NaCl-type ScBi
functional: DFT-r2SCAN
remark: without LO-TO splitting
top optical phonon: 187 cm-1

Al5 B1 N8 Y2 [P3m1, no. 156], cell parameters taken from Sc2Al5BN8
functional: DFT-PBE
calculated band gap: 1.61 eV

Heusler VMn2Al
functional: DFT-r2SCAN
remark: doubtful
density of states within about 0.2 eV of the Fermi level: 0.398 states/eV per atom
mean Fermi velocity: 4.431 10⁵ m/s
spin polarisation near the Fermi level: 17.48 %
shear modulus (Hill average): 82.07 GPa
Young's modulus (Hill average): 195.6 GPa
elastic constant C11: 170.2 GPa

ZrMoTe4 [P-6m2]
functional: r2SCAN+rVV10
density of states within about 0.2 eV of the Fermi level: 0.211 states/eV per atom

KI, sheet, on the lattice of TlI
functional: DFT-r2SCAN
mean distance to the nearest neighbour: 3.512 Å
height between the outermost atoms: 3.662 Å
mean distance from the K site to its 5 nearest neighbours: 3.514 Å

Ag1 Mo2 Pt1 [Pmm2, no. 25], -2.4% uniaxial deformation along [010]
functional: EAM (force field)
volume: 16.5 Å³/atom

Cd2 In1 N1 [Cmcm, no. 63]
functional: MACE-MPA-0 (machine-learned potential)
volume: 20.1 Å³/atom

spinel MgSc2Se4
functional: DFT-PBE
density: 4.040 g/cm³
mean distance to the nearest neighbour: 2.622 Å
lattice constant a: 11.22 Å
mean distance from the Sc site to its 6 nearest neighbours: 2.721 Å
experiment: a = 11.118 Å (spinel)

pyrite-type MgTe2 [Pa-3], -0.75% biaxial strain in the (111) plane
functional: HSE06@PBE
calculated smallest direct gap: 1.765 eV

O3 Sn1 Sr1 [R-3, no. 148], -2% uniaxial deformation along [0001]
functional: HSE06@PBE
calculated band gap: 4.45 eV
experiment: unstrained O3 Sn1 Sr1 (Pnma): band gap = 4.1 eV

Ge2 Pd3 Pt2 Si3 [P3m1, no. 156], at 2.5 GPa
functional: DFT-PBEsol
density of states within about 0.2 eV of the Fermi level: 0.395 states/eV per atom

Cu6 S1 Te5 [Pmm2, no. 25], +1.5% biaxial strain in (001), no Poisson relaxation
functional: DFT (LDA)
remark: doubtful: it includes the strain energy of another functional's geometry
energy relative to the unstrained cell: 7.128 meV/atom

Hf1 O9 Pb3 Ti2 [P-3m1, no. 164]
functional: DFT-PBE
hole mass (harmonic mean over directions): 0.508 m_e

Hf1 O6 Sn1 Sr2 [I4/m, no. 87]
functional: DFT-PBE
lowest optical phonon at the zone centre (negative if imaginary): -75.99 cm⁻¹
mean electronic relative permittivity: 4.237
long-wavelength refractive index (mean over directions): 2.058
birefringence (extraordinary less ordinary index): 0.028

C6 Si5 Ti1 [P3m1, no. 156]
functional: PET-OMat-S (machine-learned potential)
volume: 11.0 Å³/atom

Cu2Ga2S3Se [C2], C2 order with 42% unlike pairs
functional: DFT-PBEsol
energy of formation: -0.57 eV/atom